With rev-vdW-DF2, we obtain for Sn3Pb3C4Ge2 (space group P3m1, #156) (pressurized to 4.5 GPa) a lattice constant a of 3.821 Å, a lattice constant c of 19.44 Å, a density of 7.911 g/cm³, a mean distance to the nearest neighbour of 2.274 Å, a shortest distance from Ge to its first shell of neighbours of 2.527 Å and a longest distance from Ge to its first shell of neighbours of 2.712 Å. Calculations on Sb4SeTe5 (space group Cm) (at 4 GPa) with PBE+D3(BJ) yield a lattice constant a of 14.71 Å, a lattice constant b of 4.114 Å, a lattice constant c of 9.083 Å, a density of 7.287 g/cm³, a mean distance to the nearest neighbour of 2.846 Å and a shortest distance from Sb to its first shell of neighbours of 2.690 Å. With PBE+D3(BJ), we obtain for WMoS3Se (space group P3m1) (at 1 GPa) a lattice constant a of 3.172 Å, a lattice constant c of 12.12 Å, a density of 7.154 g/cm³, a mean distance to the nearest neighbour of 2.422 Å, a shortest distance from Mo to its first shell of neighbours of 2.393 Å and a longest distance from Mo to its first shell of neighbours of 2.515 Å. Calculations on delta-hafnium(III) nitride (pressurized to 3 GPa) with DFT-PBE yield a lattice constant a of 4.527 Å, a density of 13.78 g/cm³, a mean distance to the nearest neighbour of 2.263 Å, a shortest distance from N to its first shell of neighbours of 2.263 Å, a longest distance from N to its first shell of neighbours of 2.263 Å and a change in volume of -1.094 %. Measurements on HfN (NaCl type, Fm-3m) at ambient pressure find a density of 13.8 g/cm³ (X-ray density). Measurements on HfN (cubic, Fm-3m) at ambient pressure find a = 4.51 Å (powder). With DFT-PBE, we obtain for w-boron nitride (space group P6_3mc, #186) a lattice constant a of 2.552 Å, a lattice constant c of 4.220 Å, a density of 3.462 g/cm³, a mean distance to the nearest neighbour of 1.566 Å, a shortest distance from N to its first shell of neighbours of 1.566 Å and a longest distance from N to its first shell of neighbours of 1.581 Å. When BN (P63mc) is measured, a = 2.549, c = 4.223 Å (X-ray diffraction) and the density is 3.49 g/cm³ (w-BN, wurtzite-like). With DFT-r2SCAN, we obtain for Y3ScIn2N6 (space group Pmmm, #47) a lattice constant a of 3.381 Å, a lattice constant b of 4.758 Å, a lattice constant c of 10.12 Å, a density of 6.379 g/cm³, a mean distance to the nearest neighbour of 2.364 Å and a shortest distance from N to its first shell of neighbours of 2.316 Å. With DFT-PBE, we obtain for CoNiGeSi (space group Pmn2_1, #31) (ε_biax = -2.4% in the (001) plane) a lattice constant a of 3.170 Å, a lattice constant b of 5.195 Å, a lattice constant c of 6.022 Å, a density of 7.313 g/cm³, a mean distance to the nearest neighbour of 2.290 Å and a strain normal to the (001) plane of 2.454 %. With DFT-PBEsol, we obtain for titanium(IV) oxide-II (ε_biax = +1.2% in the (010) plane) a lattice constant a of 4.596 Å, a lattice constant b of 5.432 Å, a lattice constant c of 4.944 Å, a density of 4.298 g/cm³, a mean distance to the nearest neighbour of 1.881 Å and a shortest distance from Ti to its first shell of neighbours of 1.881 Å. When TiO2 (Pbcn) is measured, a = 4.531, b = 5.501, c = 4.906 Å (powder, on the paper's own axes). When unstrained TiO2 (srilankite, Pbcn) is measured, the density is 4.37 g/cm³.